Calculated properties

## W2CoPt5 (Amm2)
MACE-MPA-0 (machine-learned potential) results
shear modulus (Hill average): 111.3 GPa
Young's modulus (Hill average): 295.9 GPa
highest zone-centre vibration of the computed cell: 188.1 cm⁻¹
energy of mixing from WCo3 and WPt3 in the P63/mmc structure: -4.338 meV/atom
Poisson's ratio (Hill average): 0.330
longitudinal speed of sound in a polycrystal: 4.738 km/s

## monoclinic Ba5SrSO5 (#8)
SevenNet-0 (machine-learned potential) results
shear modulus (Hill average): 24.99 GPa
Young's modulus (Hill average): 64.17 GPa
highest zone-centre vibration of the computed cell: 339.4 cm⁻¹
energy of mixing from Ba5SrO6 and Ba5SrS6 in the C2/m structure: 54.39 meV/atom
Poisson's ratio (Hill average): 0.284
longitudinal speed of sound in a polycrystal: 3.957 km/s

## CsRb2Ag3Sb2 (R-3m)
PET-MAD-S 1.6 (machine-learned potential) results
shear modulus (Hill average): 8.29 GPa
Young's modulus (Hill average): 21.56 GPa
elastic constant C11: 27.66 GPa
elastic constant C12: 12.09 GPa
elastic constant C13: 12.80 GPa
elastic constant C33: 32.23 GPa

## SnGe4S2Te3 (R3m)
PET-OMAD-S (machine-learned potential) results
shear modulus (Hill average): 20.63 GPa
Young's modulus (Hill average): 52.90 GPa
elastic constant C11: 85.77 GPa
elastic constant C12: 24.99 GPa
elastic constant C13: 29.26 GPa
elastic constant C33: 43.29 GPa

## tetragonal SrAgAl6 (#123)
PET-OMAD-S (machine-learned potential) results
shear modulus (Hill average): 29.70 GPa
Young's modulus (Hill average): 76.77 GPa
elastic constant C11: 94.00 GPa
elastic constant C12: 33.89 GPa
elastic constant C13: 49.26 GPa
elastic constant C33: 107.5 GPa

## orthorhombic InAl3As4 (#25)
r²SCAN results
shear modulus (Hill average): 40.53 GPa
Young's modulus (Hill average): 102.3 GPa
Poisson's ratio (Hill average): 0.262
Vickers hardness (empirical estimate): 6.120 GPa
longitudinal speed of sound in a polycrystal: 5.425 km/s
transverse speed of sound in a polycrystal: 3.083 km/s

## tetragonal Zr2Au2AlGa (#115)
r²SCAN results
shear modulus (Hill average): 57.25 GPa
Young's modulus (Hill average): 149.5 GPa
energy of mixing from ZrAuGa and ZrAuAl in the F-43m structure: -0.403 meV/atom
Poisson's ratio (Hill average): 0.305
longitudinal speed of sound in a polycrystal: 4.757 km/s
transverse speed of sound in a polycrystal: 2.518 km/s

## tetragonal BaPdSiGe2 (#107)
MACE-MPA-0 (machine-learned potential) results
shear modulus (Hill average): 31.22 GPa
Young's modulus (Hill average): 80.77 GPa
elastic constant C11: 107.0 GPa
elastic constant C12: 42.48 GPa
elastic constant C13: 44.17 GPa
elastic constant C33: 110.8 GPa

## tetragonal WRh4Pt4 (#139)
MACE-MPA-0 (machine-learned potential) results
shear modulus (Hill average): 118.2 GPa
Young's modulus (Hill average): 308.5 GPa
elastic constant C11: 427.9 GPa
elastic constant C12: 156.6 GPa
elastic constant C13: 208.0 GPa
elastic constant C33: 373.2 GPa

## trigonal CoCu3In6 (#156)
MACE-MPA-0 (machine-learned potential) results
shear modulus (Hill average): 20.75 GPa
Young's modulus (Hill average): 56.92 GPa
elastic constant C11: 95.47 GPa
elastic constant C12: 68.11 GPa
elastic constant C13: 51.41 GPa
elastic constant C33: 134.0 GPa

## SrMg2AuGa (I4mm)
PET-OMAD-S (machine-learned potential) results
shear modulus (Hill average): 16.03 GPa
Young's modulus (Hill average): 43.09 GPa
elastic constant C11: 54.71 GPa
elastic constant C12: 38.13 GPa
elastic constant C13: 41.61 GPa
elastic constant C33: 65.83 GPa

## cubic BaZrO3 (Pm-3m)
LDA results
shear modulus (Hill average): 103.5 GPa
Young's modulus (Hill average): 259.5 GPa
elastic constant C11: 351.3 GPa
elastic constant C12: 87.45 GPa
elastic constant C44: 87.94 GPa
Poisson's ratio (Hill average): 0.253
experimental value: shear modulus = 103 GPa, Young's modulus = 243 GPa, Poisson's ratio = 0.31

## Sr2CuS2O (Immm)
MACE-MPA-0 (machine-learned potential) results
shear modulus (Hill average): 22.09 GPa
Young's modulus (Hill average): 59.18 GPa
highest zone-centre vibration of the computed cell: 350.5 cm⁻¹
Poisson's ratio (Hill average): 0.339
longitudinal speed of sound in a polycrystal: 4.613 km/s
transverse speed of sound in a polycrystal: 2.275 km/s

## monoclinic Si3Ge2C3 (#5)
PBEsol results
shear modulus (Hill average): 117.8 GPa
Young's modulus (Hill average): 283.1 GPa
energy of mixing from Si5C3 and Ge5C3 in the I-42m structure: 29.28 meV/atom
Poisson's ratio (Hill average): 0.202
Vickers hardness (empirical estimate): 17.79 GPa
longitudinal speed of sound in a polycrystal: 8.698 km/s

## rhombohedral Zr3O2 (#167)
SevenNet-l3i5 (machine-learned potential) results
shear modulus (Hill average): 64.17 GPa
Young's modulus (Hill average): 176.0 GPa
elastic constant C11: 302.0 GPa
elastic constant C12: 175.6 GPa
elastic constant C13: 188.7 GPa
elastic constant C33: 350.7 GPa

## Mg3ZnGa2P2N8 (P1)
PET-OMAD-S+D3(BJ) (machine-learned potential) results
shear modulus (Hill average): 86.38 GPa
Young's modulus (Hill average): 222.3 GPa
highest zone-centre vibration of the computed cell: 941.1 cm⁻¹
energy of mixing from Mg2GaPN4 and Zn2GaPN4 in the Pmn21 structure: -2.395 meV/atom
Poisson's ratio (Hill average): 0.287
longitudinal speed of sound in a polycrystal: 8.122 km/s

## trigonal PbBi2O6 (#162)
optB88-vdW results
shear modulus (Hill average): 33.32 GPa
Young's modulus (Hill average): 87.54 GPa
elastic constant C11: 162.3 GPa
elastic constant C12: 89.13 GPa
elastic constant C13: 54.24 GPa
elastic constant C33: 72.23 GPa

## rhombohedral LaNiCu2 (#160)
PET-OMat-S (machine-learned potential) results
shear modulus (Hill average): 25.84 GPa
Young's modulus (Hill average): 69.90 GPa
elastic constant C11: 137.6 GPa
elastic constant C12: 65.23 GPa
elastic constant C13: 51.08 GPa
elastic constant C33: 108.8 GPa

## rhombohedral KInCl3 (#146)
PBEsol results
shear modulus (Hill average): 6.05 GPa
Young's modulus (Hill average): 16.39 GPa
elastic constant C11: 30.50 GPa
elastic constant C12: 18.92 GPa

## rock-salt SnSe (Fm-3m)
PET-MAD-S 1.6 (machine-learned potential) results
shear modulus (Hill average): 25.99 GPa
Young's modulus (Hill average): 66.53 GPa
elastic constant C11: 118.0 GPa
elastic constant C12: 16.65 GPa
elastic constant C44: 16.04 GPa
Poisson's ratio (Hill average): 0.280
experimental value: SnSe (α, Pnma): shear modulus = 16 GPa, Young's modulus = 39 GPa, Poisson's ratio = 0.22

## trigonal potassium germanium fluoride (K2GeF6) (#164)
r²SCAN+D3(BJ) results
shear modulus (Hill average): 20.22 GPa
Young's modulus (Hill average): 51.77 GPa
elastic constant C11: 76.92 GPa
elastic constant C12: 27.68 GPa
elastic constant C13: 21.10 GPa
elastic constant C33: 62.82 GPa

## monoclinic Ba2AuN2 (#15)
PET-OMat-S (machine-learned potential) results
shear modulus (Hill average): 14.91 GPa
Young's modulus (Hill average): 38.97 GPa
Poisson's ratio (Hill average): 0.306
longitudinal speed of sound in a polycrystal: 2.889 km/s
transverse speed of sound in a polycrystal: 1.526 km/s
elastic Debye temperature: 171.6 K

## Cd4S2TeSe (I-4)
HSE06 results
shear modulus (Hill average): 16.89 GPa
Young's modulus (Hill average): 45.70 GPa
energy of mixing from Cd2SSe and Cd2STe in the I-42d structure: 4.739 meV/atom
Poisson's ratio (Hill average): 0.353
longitudinal speed of sound in a polycrystal: 3.768 km/s
transverse speed of sound in a polycrystal: 1.798 km/s

## Au8Zn2Sn (C2/m)
SevenNet-l3i5 (machine-learned potential) results
shear modulus (Hill average): 4.99 GPa
Young's modulus (Hill average): 14.71 GPa
Poisson's ratio (Hill average): 0.473
longitudinal speed of sound in a polycrystal: 2.528 km/s
transverse speed of sound in a polycrystal: 0.573 km/s
elastic Debye temperature: 74.22 K

## zinc-blende scandium(III) nitride (#216)
PET-OMat-S (machine-learned potential) results
shear modulus (Hill average): 48.98 GPa
Young's modulus (Hill average): 131.5 GPa
elastic constant C11: 176.1 GPa
elastic constant C12: 120.0 GPa
elastic constant C44: 71.14 GPa
Poisson's ratio (Hill average): 0.342

## trigonal In4Sn4BiSb3 (#156)
MACE-MPA-0 (machine-learned potential) results
shear modulus (Hill average): 12.58 GPa
Young's modulus (Hill average): 33.15 GPa
elastic constant C11: 48.93 GPa
elastic constant C12: 17.98 GPa
elastic constant C13: 25.91 GPa
elastic constant C33: 35.22 GPa

## LaAuO (P4/nmm)
MACE-MPA-0+D3(BJ) (machine-learned potential) results
shear modulus (Hill average): 37.90 GPa
Young's modulus (Hill average): 101.2 GPa
elastic constant C11: 154.4 GPa
elastic constant C12: 63.86 GPa
elastic constant C13: 81.94 GPa
elastic constant C33: 157.3 GPa

## monoclinic NiPt7Al4 (#6)
PET-OMat-S (machine-learned potential) results
shear modulus (Hill average): 66.36 GPa
Young's modulus (Hill average): 178.8 GPa
highest zone-centre vibration of the computed cell: 333.1 cm⁻¹
energy of mixing from Ni2Al and Pt2Al in the Pnma structure: -9.653 meV/atom
Poisson's ratio (Hill average): 0.347
longitudinal speed of sound in a polycrystal: 4.407 km/s

## rhombohedral LaIrAl2 (#160)
MACE-MPA-0 (machine-learned potential) results
shear modulus (Hill average): 31.85 GPa
Young's modulus (Hill average): 83.56 GPa
elastic constant C11: 175.8 GPa
elastic constant C12: 90.93 GPa
elastic constant C13: 37.76 GPa
elastic constant C33: 73.64 GPa

## orthorhombic Cr2TiHf2N5 (#44)
SevenNet-0 (machine-learned potential) results
shear modulus (Hill average): 73.27 GPa
Young's modulus (Hill average): 199.8 GPa
Poisson's ratio (Hill average): 0.363
longitudinal speed of sound in a polycrystal: 6.035 km/s
transverse speed of sound in a polycrystal: 2.798 km/s
elastic Debye temperature: 431.6 K

## orthorhombic Ag12In3Au (#42)
MACE-MPA-0 (machine-learned potential) results
shear modulus (Hill average): 22.70 GPa
Young's modulus (Hill average): 61.70 GPa
highest zone-centre vibration of the computed cell: 140.0 cm⁻¹
energy of mixing from Ag3In and Ag3Au in the Pmmn structure: -0.725 meV/atom
Poisson's ratio (Hill average): 0.359
longitudinal speed of sound in a polycrystal: 3.183 km/s

## BaLaS2F (P4/nmm)
PET-MAD-S 1.6 (machine-learned potential) results
shear modulus (Hill average): 20.47 GPa
Young's modulus (Hill average): 54.16 GPa
elastic constant C11: 94.86 GPa
elastic constant C12: 36.37 GPa
elastic constant C13: 34.13 GPa
elastic constant C33: 67.01 GPa